Task: estimate the DFT (PBEsol) result for the (110) face of CoNiIn₂ (space group P4/mmm, #123) (6.6-Å-thick slab).
Answer: nearest-neighbor distance averaged over all atoms 2.621 Å, extent of the slab's atomic coordinates along the surface normal 4.718 Å and minimum nearest-neighbour distance 2.553 Å

Experiment gives undoped BAs (zincblende, F-43m) a band gap of 1.82 eV.
Task: estimate the r²SCAN+rVV10 result for Te substituting for As in cubic BAs (space group F-43m) (12.5% Te).
Answer: computed maximum gap around the Fermi energy 1.274 eV and computed E_LUMO − E_HOMO 0.000 eV

Task: estimate the HSE06@PBE result for the (100) face of MgAs₂O₆ (space group P4₂/mnm, #136) (4.5-Å-thick slab).
Answer: electron affinity χ 5.5 eV

When PbS (Fm-3m) is measured, the formation enthalpy is -100 kJ/mol (298 K).
Q: What does revTPSS give for rock-salt lead sulfide (remark: doubtful: it includes the strain energy of another functional's geometry)?
A: The formation energy per atom is -0.6 eV atom⁻¹.

Task: estimate the DFT (PBEsol) result for W on the Al site in α-alumina (space group R3̄c, #167) (1 of 16 replaced).
Answer: total magnetic moment per cell 3 μB and largest local spin magnetic moment μ_spin 2.038 μB

Q: What does r2SCAN meta-GGA give for the (110) face of tetrataenite (NiFe) (10.5-Å-thick slab)?
A: The vacuum work function is 4.6 eV.

Measurements on LaScO3 (Pnma) find a band gap of 6.0 eV (onset of optical conductivity).
Q: What does DFT (PBEsol) give for orthorhombic lanthanum scandate?
A: The computed energy gap is 3.9 eV.

Q: What does DFT (PBE) give for RuFe (space group Pm-3m)?
A: The net magnetic moment μ is 1.5 Bohr magnetons per atom.

Q: What does r²SCAN+D3(BJ) give for a neutral Br-on-Cl antisite (site 2 of 2) in a sheet of Zr4N4Cl3Br (36-atom cell)?
A: The computed maximum gap around the Fermi energy is 2.247 eV and the computed E_LUMO − E_HOMO is 2.247 eV.

Q: What does DFT (PBEsol) give for the (100) face of ordered Si₀.₅Ge₀.₅ (space group Imm2, #44) (H-terminated 5.9 Å slab)?
A: The computed minimum direct band gap is 1.397 eV.

Q: What does DFT-LDA give for the (001) face of HfOS (hafnium oxysulfide) (space group P2₁3, #198) (5.6-Å-thick slab)?
A: The IP is 5.8 eV.

Task: estimate the DFT (PBE) result for Sb on the P site (site 2 of 2) in Ti₂P (space group P31m, #157) (1 of 9 replaced) (remark: doubtful: the average over energy may be far from the value at the Fermi level itself, and can even change the other way).
Answer: N(E) within ~0.4 eV of E_F 0.759 states/eV per atom

Task: estimate the WC result for a (010) film of ZrSi (about 8 Å thick, with C for the outermost Si).
Answer: computed energy gap 0.0 eV

Q: What does DFT-LDA give for the (101) face of CsMn₂P₂ (space group I4/mmm, #139) (7.4-Å-thick slab)?
A: The N(E) within ~0.2 eV of E_F is 0.505 states/eV per atom, the near-E_F spin polarization is -42.86 % and the largest local spin magnetic moment μ_spin is 3.375 μB.

Task: estimate the DFT (PBE) result for a (111) film of Pt₃Zn (thickness: approx. 9 Å).
Answer: vacuum work function 5.2 eV

Q: What does PET-OMat-S (machine-learned potential) give for Mg3CdMn2O6 (space group Cm)?
A: The VRH shear modulus G is 33.42 GPa, the Young's modulus E in the Hill approximation is 90.52 GPa and the Γ-point frequency of the computational cell's topmost phonon branch is 577.6 cm-1.

Task: estimate the DFT (PBEsol) result for the (100) face of Mg₃SSe₂ (space group I4̄m2, #119) (8.3-Å-thick slab).
Answer: computed energy gap 2.8 eV

When bulk HfO2 (monoclinic, P21/c) is measured, the smallest direct gap is 5.61 eV (powder, 300 K, diffuse reflectance).
Task: estimate the r2SCAN meta-GGA result for the (100) face of t-hafnium oxide (9.0-Å-thick slab).
Answer: computed minimum direct band gap 3.761 eV

Task: estimate the PET-MAD-S 1.6 (machine-learned potential) result for the (112̄0) face of ordered Zr₀.₂₅Ti₀.₇₅N (space group R3̄m, #166) (7.7-Å-thick slab).
Answer: specific surface energy 2.9 J/m²

Q: What does r2SCAN meta-GGA give for Hf₄Sn₁₂PS₃₁ (space group R3m, #160)?
A: The length of lattice vector a is 14.85 Å and the cell length c is 17.97 Å.

Task: estimate the PET-OMat-S (machine-learned potential) result for GaBP₂ (space group P3m1, #156).
Answer: formation energy per atom -0.1 eV atom⁻¹

Q: What does HSEsol give for P on the C site in zinc-blende germanium carbide (6.25% P doping)?
A: The computed maximum gap around the Fermi energy is 1.539 eV and the computed E_LUMO − E_HOMO is 0.000 eV.

Task: estimate the DFT (PBEsol) result for WMo3C4 (space group Imm2).
Answer: length of lattice vector a 2.893 Å, b-axis lattice constant 11.24 Å, cell length c 5.013 Å, density ρ 10.59 g cm⁻³, nearest-neighbor distance averaged over all atoms 2.181 Å and minimum nearest-neighbour distance 2.178 Å

Q: What does revPBE give for the (110) surface of HfSiO4 (space group I41/amd) (7.0 Å film)?
A: The electron affinity χ is 3.2 eV.

Q: What does DFT (PBEsol) give for the (010) face of PtNiSi₂ (space group Pmc2₁, #26) (5.8-Å-thick slab)?
A: The N(E) within ~0.2 eV of E_F is 0.630 states/eV per atom.

Task: estimate the r2SCAN meta-GGA result for AuSb2 (space group Pa-3).
Answer: N(E) within ~0.4 eV of E_F 0.405 states/eV per atom

Q: What does DFT (PBE) give for the (10-10) surface of Lu (space group P63/mmc) (9.1 Å film)?
A: The specific surface energy is 1.1 J/m².

Task: estimate the DFT (PBE) result for neutral Li in an interstitial position in Ti₂Si₃C₅ (space group P3m1, #156) (cell size N_atoms = 30) (remark: doubtful: the cells may differ in a second way, such as a distortion that only some of them made, so their differences needn't come from the stated change).
Answer: computed maximum gap around the Fermi energy 0.794 eV

Task: estimate the DFT (PBE) result for the (100) face of TiBrCl (space group P4/nmm, #129) (6.9-Å-thick slab).
Answer: largest local spin magnetic moment μ_spin 1.462 μB

Task: estimate the PBE+D3(BJ) result for Zn on the Al site (site 1 of 2) in InAl₅N₆ (space group P31m, #157) (1 of 15 replaced).
Answer: total magnetic moment per cell 0.957 μB and largest local spin magnetic moment μ_spin 0.310 μB

Q: What does r2SCAN meta-GGA give for Tl₂SrPbI₆ (space group C2/m, #12)?
A: The electron band mass is 0.39 m_0.

Q: What does DFT (PBE) give for Fe₃Ni₂ (space group C2/m, #12)?
A: The formation energy per atom is 0.0 eV atom⁻¹.